Simulation summary

1. Rh3Ir (space group Pm-3m, cubic): DFT-r2SCAN atomic volume 14 A^3/atom
2. bismuth(III) selenide (Bi2Se3) (space group C2/m, monoclinic): r2SCAN+D3(BJ)-ATM+SOC atomic volume 29 A^3/atom [measured: Bi2Se3 (R-3m): volume 28.38 Å³/atom (diffraction)]
3. PbSiCSn (space group P3m1): DFT-r2SCAN atomic volume 22 A^3/atom
4. NbZn3Pt4 (space group I4/mmm, tetragonal): r2SCAN+SOC atomic volume 15 A^3/atom
5. Rb2NaAgTiSe4 (space group C222, orthorhombic): rVV10 atomic volume 31 A^3/atom
6. RaSr2Se3 (space group P-3m1, trigonal), +2% (11-20) biaxial strain: DFT-r2SCAN atomic volume 35 A^3/atom
7. BaFe2O6 (space group P-31m, trigonal): DFT-r2SCAN (remark: not the ground state) atomic volume 13 A^3/atom
8. Zn2MoO5 (space group C2, monoclinic), under an applied pressure of 6 GPa: DFT-r2SCAN atomic volume 12 A^3/atom